Calculated properties

We ran optB88-vdW on a free-standing 2D crystal of ordered Ga₀.₅Al₀.₅Te (under -0.8% of biaxial strain in its plane) (remark: doubtful) and found that its E_vac − E_VBM is 5.49 eV.
As measured, the (10-10) surface of ZnO (P63mc) has an ionisation energy of 8 eV ((10-10) face). When the zinc(II) oxide (10-10) surface (11.2 Å film) is calculated with PBE+D4, the E_vac − E_VBM is 5.84 eV.
We ran SCAN on the Sc₂InN₃ (10-10) surface (space group P-3m1) (11.1 Å film) and found that its E_vac − E_VBM is 3.76 eV.
We ran DFT-LDA on the ordered Sn₀.₂₅Si₀.₂₅Ge₀.₅ (11-20) surface (space group R3m) (4.2 Å film, hydrogen-capped) and found that its E_vac − E_VBM is 4.91 eV.
When a free-standing 2D crystal of ZrSeTe (space group R3m) (3 layers) is calculated with PW91, the E_vac − E_VBM is 5.59 eV.
We ran GGA-PBEsol on the (110) surface of BeZnO2 (space group I-42d) (9.0 Å film) and found that its E_vac − E_VBM is 6.39 eV.
When the (010) surface of monoclinic Li2ZrO3 (space group C2/c) (9.1 Å film) is calculated with GGA-PBE, the E_vac − E_VBM is 5.45 eV.
Measurements on GaAs (F-43m) find an ionisation energy of 5.47 eV (vacuum-cleaved surface). We ran PBE+D4 on the 2H-gallium(III) arsenide (11-20) surface (8.0 Å film) and found that its E_vac − E_VBM is 5.03 eV.
We ran HSE06 hybrid DFT on the Ge₃SSeTe (11-20) surface (space group P3m1) (5.9 Å film) and found that its E_vac − E_VBM is 4.87 eV.
We ran HSE06@PBE on a free-standing 2D crystal of ordered Sn₀.₅Ge₀.₅Se (space group P2₁/m) (2 layers) and found that its E_vac − E_VBM is 4.94 eV.
We ran r2SCAN meta-GGA on a free-standing 2D crystal of CdP₂SnS₆ (space group R-3) (2 layers) and found that its E_vac − E_VBM is 5.77 eV.
We ran GGA-PBEsol on the TiGe₂O₆ (001) surface (space group C2) (5.8 Å film) and found that its E_vac − E_VBM is 7.30 eV.
We ran GGA-PBEsol on the ordered Sn₀.₅Ge₀.₅O₂ (100) surface (space group Pmn2₁) (4.6 Å film) and found that its E_vac − E_VBM is 6.78 eV.
In the lab, TiO2 (P42/mnm) shows an ionisation energy of 7.57 eV (single crystal, (001) face, UPS work function plus XPS valence-band edge). We ran DFT-LDA on the titania-II (001) surface (4.9 Å film) and found that its E_vac − E_VBM is 7.24 eV.
When the Ba₂OS (11-20) surface (space group R-3m) (6.2 Å film) is calculated with optB86b-vdW, the E_vac − E_VBM is 3.75 eV.
When neutral antisite bismuth on the antimony sublattice in a sheet of BiSbTe₃ (20-atom cell) is calculated with r2SCAN meta-GGA, the E_vac − E_VBM is 5.43 eV.